DFT results

compound & space group & system & functional & remark & result & experiment \\
\hline
NaCl-type lanthanum monoantimonide & - & calcium at the lanthanum position (Ca$_{La}$), 1 out of 16 & PBEsol & doubtful & DOS near E$_F$ (about ±0.4 eV) 0.253 states/eV per atom & - \\
trigonal HfZr$_3$Mn$_8$ & P3m1, No. 156 & - & PBEsol & - & DOS near E$_F$ (about ±0.4 eV) 1.266 states/eV per atom; spin polarization ratio near the Fermi energy 12.93 %; maximum site-projected spin moment 0.848 μ_B; ΔE$_{mix}$ vs. P63/mmc ZrMn$_2$ and P63/mmc HfMn$_2$ 0.390 meV/atom & - \\
hexagonal VNbC$_2$ & P-6, No. 174 & - & revTPSS & - & DOS near E$_F$ (about ±0.4 eV) 0.503 states/eV per atom & - \\
rhombohedral TiBiRu$_2$O$_6$ & R3, No. 146 & - & PW91 & doubtful & DOS near E$_F$ (about ±0.4 eV) 0.410 states/eV per atom; spin polarization ratio near the Fermi energy -43.25 % & - \\
rhombohedral Ti$_5$C$_2$N$_3$ & R-3m, No. 166 & neutral interstitial oxygen atom (O$_{i}$), 40 atoms/cell & PBE & - & DOS near E$_F$ (about ±0.4 eV) 0.320 states/eV per atom & - \\
cubic Al$_3$Co & Pm-3m, No. 221 & - & LDA & - & DOS near E$_F$ (about ±0.4 eV) 0.410 states/eV per atom & - \\
trigonal PtSTe & P3m1, No. 156 & neutral vacant platinum site (Va$_{Pt}$), 27 atoms/cell & PBE+D3(BJ) & - & DOS near E$_F$ (about ±0.4 eV) 0.359 states/eV per atom & - \\
PtPdAu2 & P2/m & - & PBE & - & DOS near E$_F$ (about ±0.4 eV) 0.671 states/eV per atom & - \\
beta-cobalt metal & - & - & PBEsol & - & DOS near E$_F$ (about ±0.4 eV) 1.064 states/eV per atom; spin polarization ratio near the Fermi energy -69.08 %; maximum site-projected spin moment 1.731 μ_B & Co (cubic close-packed (fcc), nanocrystalline, Fm-3m): ordered moment 1.8 μB (film, 21.6 nm, for Co, 300 K, SQUID magnetometry) \\
rhombohedral Si$_3$C & R-3m, No. 166 & phosphorus at the silicon position (P$_{Si}$) (next to 3 C), doped with 16.7% phosphorus & r²SCAN & - & DOS near E$_F$ (about ±0.4 eV) 0.178 states/eV per atom & - \\
trigonal Ti$_2$NbMoN$_4$ & P-3m1, No. 164 & antimony at the molybdenum position (Sb$_{Mo}$), 1 out of 4 & PBE & - & DOS near E$_F$ (about ±0.4 eV) 0.551 states/eV per atom & - \\
hexagonal NbWSe$_4$ & P-6m2, No. 187 & - & LDA & - & DOS near E$_F$ (about ±0.4 eV) 0.391 states/eV per atom & - \\
cubic ZrCo$_2$ & Fd-3m, No. 227 & molybdenum at the cobalt position (Mo$_{Co}$), doped with 6.25% molybdenum & PBEsol & - & DOS near E$_F$ (about ±0.4 eV) 1.233 states/eV per atom & - \\
rock-salt zirconium(III) nitride & Fm-3m, No. 225 & - & AM05 & - & DOS near E$_F$ (about ±0.4 eV) 0.318 states/eV per atom & - \\
trigonal SnSi$_3$Ge$_4$ & P3m1, No. 156 & - & LDA & - & DOS near E$_F$ (about ±0.4 eV) 0.084 states/eV per atom & - \\
monoclinic Sn$_3$Ag$_4$In$_5$ & Cm, No. 8 & - & PW91 & - & DOS near E$_F$ (about ±0.4 eV) 0.396 states/eV per atom & - \\
trigonal Si$_2$CGe & P3m1, No. 156 & - & PBEsol & - & DOS near E$_F$ (about ±0.4 eV) 0.242 states/eV per atom & - \\
tetragonal Ta$_2$Ga$_3$Ag$_3$ & P-4m2, No. 115 & - & rSCAN & - & DOS near E$_F$ (about ±0.4 eV) 0.676 states/eV per atom & - \\
trigonal TiTa$_2$Co$_9$ & P3m1, No. 156 & - & r2SCAN+rVV10 & doubtful & DOS near E$_F$ (about ±0.4 eV) 1.112 states/eV per atom; spin polarization ratio near the Fermi energy -37.73 %; maximum site-projected spin moment 1.839 μ_B & - \\
orthorhombic InAl$_3$ & Cmmm, No. 65 & - & PBE+D3(BJ) & - & DOS near E$_F$ (about ±0.4 eV) 0.409 states/eV per atom & - \\
trigonal Pt$_2$S$_2$SeTe & P3m1, No. 156 & neutral vacant sulfur site (Va$_{S}$) (site 2 of 2), 24 atoms/cell & r2SCAN+rVV10 & - & DOS near E$_F$ (about ±0.4 eV) 0.284 states/eV per atom & - \\
tetragonal MoWPt$_3$Au$_3$ & I4mm, No. 107 & - & PBEsol & - & DOS near E$_F$ (about ±0.4 eV) 1.489 states/eV per atom & - \\
trigonal Ag$_5$Pb$_2$O$_6$ & P-31m, No. 162 & neutral interstitial nitrogen atom (N$_{i}$), 26 atoms/cell & r²SCAN & - & DOS near E$_F$ (about ±0.4 eV) 0.141 states/eV per atom & - \\
orthorhombic SrRuO$_3$ (monostrontium ruthenate) & Imma, No. 74 & calcium at the strontium position (Ca$_{Sr}$), 1 out of 6 & LDA & - & DOS near E$_F$ (about ±0.4 eV) 0.701 states/eV per atom; spin polarization ratio near the Fermi energy -8.17 %; net μ$_{spin}$ per cell 6.934 μ_B; maximum site-projected spin moment 0.810 μ_B & - \\